First-principles data

1. R-phase BiFeO3, biaxial ε∥ = -0.75%, (0001) plane: DFT-PBEsol a-axis length 5.503 angstrom, c-axis lattice parameter 13.72 angstrom, calculated density 8.657 g/cc, mean nearest-neighbour distance 2.006 angstrom, d_min(O–first shell) 1.931 angstrom, largest O–ligand distance in the first coordination shell 2.424 angstrom; vs experiment: unstrained BiFeO3 (R3c): a = 5.571, c = 13.872 Å (ceramic, 298 K, XRD Rietveld refinement), density = 8.4 g/cm³
2. tetragonal CuMnAs: DFT-PBE a-axis length 3.684 angstrom, c-axis lattice parameter 6.417 angstrom, calculated density 7.376 g/cc, mean nearest-neighbour distance 2.462 angstrom, d_min(Mn–first shell) 2.421 angstrom, largest Mn–ligand distance in the first coordination shell 2.903 angstrom; vs experiment: CuMnAs (P4/nmm): a = 3.82, c = 6.318 Å (film, X-ray diffraction)
3. GeSi4 [R3m], -1.5% uniaxial strain along [11-20]: DFT-PBEsol a-axis length 3.869 angstrom, c-axis lattice parameter 47.48 angstrom, calculated density 3.023 g/cc, mean nearest-neighbour distance 2.353 angstrom, d_min(Si–first shell) 2.346 angstrom, largest Si–ligand distance in the first coordination shell 2.399 angstrom
4. Ga7N4P3 [No. 160], ε_[0001] = +1%, uniaxial: DFT-PBEsol a-axis length 3.450 angstrom, c-axis lattice parameter 60.67 angstrom, calculated density 5.073 g/cc, mean nearest-neighbour distance 2.065 angstrom, d_min(P–first shell) 2.238 angstrom, largest P–ligand distance in the first coordination shell 2.370 angstrom
5. Ba3HfTi2O9 [No. 123]: DFT-PBEsol a-axis length 4.057 angstrom, c-axis lattice parameter 12.07 angstrom, calculated density 6.938 g/cc, mean nearest-neighbour distance 2.163 angstrom, d_min(Ti–first shell) 1.951 angstrom, largest Ti–ligand distance in the first coordination shell 2.028 angstrom
6. WCrO6 [No. 4]: DFT-PBEsol a-axis length 3.921 angstrom, unit cell dimension b 7.528 angstrom, c-axis lattice parameter 7.021 angstrom, calculated density 5.318 g/cc, mean nearest-neighbour distance 1.714 angstrom, conventional-cell β 90.01 °
7. BiSb3Se2Te4 [No. 8], biaxial ε∥ = +0.8%, (001) plane: DFT-PBEsol a-axis length 20.24 angstrom, unit cell dimension b 4.240 angstrom, c-axis lattice parameter 7.234 angstrom, calculated density 6.692 g/cc, mean nearest-neighbour distance 2.953 angstrom, d_min(Se–first shell) 2.821 angstrom
8. Ge3Si3N8 [No. 146]: DFT-PBE a-axis length 9.440 angstrom, c-axis lattice parameter 5.796 angstrom, calculated density 4.613 g/cc, mean nearest-neighbour distance 1.774 angstrom, d_min(Si–first shell) 1.741 angstrom, largest Si–ligand distance in the first coordination shell 1.800 angstrom
9. Cr2VTe4 [No. 12], biaxial ε∥ = -1%, (001) plane: DFT-PBEsol a-axis length 13.37 angstrom, unit cell dimension b 3.857 angstrom, c-axis lattice parameter 6.859 angstrom, calculated density 7.172 g/cc, mean nearest-neighbour distance 2.676 angstrom, d_min(Cr–first shell) 2.660 angstrom
10. Y2InN3 [Immm]: DFT-PBE a-axis length 3.441 angstrom, unit cell dimension b 4.883 angstrom, c-axis lattice parameter 10.16 angstrom, calculated density 6.509 g/cc, mean nearest-neighbour distance 2.411 angstrom
11. zinc-blende HgSe [No. 216]: PBE+D3(BJ) a-axis length 6.173 angstrom, calculated density 7.895 g/cc, mean nearest-neighbour distance 2.673 angstrom, closest interatomic contact involving mercury 2.673 angstrom; vs experiment: a = 6.08 Å (zincblende), density = 8.24 g/cm³ (tiemannite, calculated from X-ray cell)
12. MnFeNi2 [No. 123], biaxial ε∥ = -2%, (001) plane: DFT-PBEsol a-axis length 3.432 angstrom, c-axis lattice parameter 3.604 angstrom, calculated density 8.928 g/cc, mean nearest-neighbour distance 2.427 angstrom, d_min(Mn–first shell) 2.427 angstrom, largest Mn–ligand distance in the first coordination shell 2.488 angstrom
13. MoOS [No. 129]: PBE+D3(BJ) a-axis length 3.218 angstrom, c-axis lattice parameter 7.802 angstrom, calculated density 5.919 g/cc, mean nearest-neighbour distance 2.248 angstrom
14. rhombohedral CrCl3 [No. 148], ε_[11-20] = -0.75%, uniaxial: r2SCAN+rVV10 a-axis length 5.958 angstrom, c-axis lattice parameter 17.26 angstrom, calculated density 2.988 g/cc, mean nearest-neighbour distance 2.342 angstrom, d_min(Cl–first shell) 2.341 angstrom, largest Cl–ligand distance in the first coordination shell 2.346 angstrom; vs experiment: unstrained CrCl3 (hexagonal): density = 2.87 g/cm³ (298 K); unstrained CrCl3 (rhombohedral layered, R-3): a = 5.942, c = 17.333 Å (225 K, hexagonal setting, single crystal diffraction)
15. In2Ga2P3As [No. 160], ε_[0001] = +2%, uniaxial: DFT (r2SCAN) a-axis length 4.030 angstrom, c-axis lattice parameter 40.73 angstrom, calculated density 4.670 g/cc, mean nearest-neighbour distance 2.469 angstrom, d_min(Ga–first shell) 2.392 angstrom, largest Ga–ligand distance in the first coordination shell 2.467 angstrom
16. Ca2ZrTiO6 [No. 123], at 3 GPa: DFT-PBE a-axis length 4.011 angstrom, c-axis lattice parameter 7.954 angstrom, calculated density 4.091 g/cc, mean nearest-neighbour distance 2.115 angstrom, d_min(Ti–first shell) 1.893 angstrom, largest Ti–ligand distance in the first coordination shell 2.005 angstrom
17. WCrB8 [No. 12], biaxial ε∥ = +2.4%, (001) plane: DFT-PBE a-axis length 7.654 angstrom, unit cell dimension b 2.996 angstrom, c-axis lattice parameter 7.374 angstrom, calculated density 6.400 g/cc, mean nearest-neighbour distance 1.855 angstrom, d_min(B–first shell) 1.767 angstrom
18. HfZrN2 [P4/mmm]: DFT (LDA) a-axis length 3.179 angstrom, c-axis lattice parameter 4.501 angstrom, calculated density 10.87 g/cc, mean nearest-neighbour distance 2.248 angstrom
19. SiO2 [No. 182]: DFT-PBE a-axis length 5.101 angstrom, c-axis lattice parameter 8.629 angstrom, calculated density 2.053 g/cc, mean nearest-neighbour distance 1.620 angstrom, d_min(Si–first shell) 1.615 angstrom, largest Si–ligand distance in the first coordination shell 1.624 angstrom; vs experiment: a = 5.01 Å (β-tridymite (intermediate)); SiO2 (amorphous, fused quartz): density = 2200 kg/m³ (298 K)
20. Sr3Si2As4 [No. 15]: DFT (r2SCAN) a-axis length 9.240 angstrom, unit cell dimension b 16.90 angstrom, c-axis lattice parameter 7.413 angstrom, calculated density 4.210 g/cc, mean nearest-neighbour distance 2.614 angstrom, conventional-cell β 122.5 °; vs experiment: a = 9.205, b = 16.83, c = 7.376 Å (diffraction structure determination, on the paper's own axes)
21. CuPt-ordered In2SbAs, biaxial ε∥ = -1.2%, (0001) plane: DFT-PBEsol a-axis length 4.407 angstrom, c-axis lattice parameter 22.05 angstrom, calculated density 5.727 g/cc, mean nearest-neighbour distance 2.675 angstrom, d_min(Sb–first shell) 2.760 angstrom, largest Sb–ligand distance in the first coordination shell 2.820 angstrom
22. Ge9SnSi2 [Cm], +3% uniaxial strain along [010]: DFT (r2SCAN) a-axis length 14.92 angstrom, unit cell dimension b 4.137 angstrom, c-axis lattice parameter 9.577 angstrom, calculated density 4.850 g/cc, mean nearest-neighbour distance 2.450 angstrom, d_min(Sn–first shell) 2.593 angstrom
23. Cd4S3Te [No. 156], biaxial ε∥ = -2.4%, (0001) plane: DFT-PBEsol a-axis length 4.133 angstrom, c-axis lattice parameter 14.19 angstrom, calculated density 5.327 g/cc, mean nearest-neighbour distance 2.543 angstrom, d_min(Cd–first shell) 2.495 angstrom, largest Cd–ligand distance in the first coordination shell 2.793 angstrom
24. Hf3Ti4N7 [No. 166], biaxial ε∥ = -0.8%, (0001) plane: DFT-PBE a-axis length 3.077 angstrom, c-axis lattice parameter 53.33 angstrom, calculated density 9.396 g/cc, mean nearest-neighbour distance 2.177 angstrom, d_min(Ti–first shell) 2.141 angstrom, largest Ti–ligand distance in the first coordination shell 2.166 angstrom